Simulation summary

We ran PET-OMat-S (machine-learned potential) on V2NbMoO8 (Cmmm) (remark: doubtful: it relaxed to a cell whose proportions differ from the given one's by over 8%) and found that its average volume per atom is 11.4 Å3/atom.
We ran DFT-LDA on Mg5Zn3Se6Te2 (P1) (P1-type order, 50% pairs of dissimilar atoms) and found that its average volume per atom is 25.5 Å3/atom.
When Cu6AlGa (Pmm2) (at 5 gigapascals) is calculated with PET-OMAD-S (machine-learned potential), the average volume per atom is 11.6 Å3/atom.
We ran DFT-LDA on WMoAl10 (P312) (at 12 gigapascals) and found that its calculated Eg is 0.00 eV.
We ran rev-vdW-DF2 on MoSn3S8 (Pm) and found that its formation energy is -0.52 eV atom⁻¹.
We ran DFT (PBEsol) on bcc Fe (Im-3m) and found that its D(E) averaged from about 0.2 eV below to about 0.2 eV above EF is 0.942 states/eV per atom, its Fermi velocity averaged over the Fermi surface is 4.148 10⁵ m/s, its spin polarization around the Fermi energy is 46.27 % and its maximum spin magnetic moment on a single atom is 2.158 μ_B. Experiment gives it an ordered moment of 2.22 μB (bcc, for Fe, polarised neutron diffraction).
When alpha-Sn (Fd-3m) is calculated with r2SCAN meta-GGA, the average volume per atom is 35.4 Å3/atom. Experiment gives it a volume of 34.19 Å³/atom (diffraction).
When ZrNiCu (P-62m) (uniaxial [1-100] strain of +1.5%) is calculated with PW91, the D(E) averaged from about 0.2 eV below to about 0.2 eV above EF is 0.732 states/eV per atom.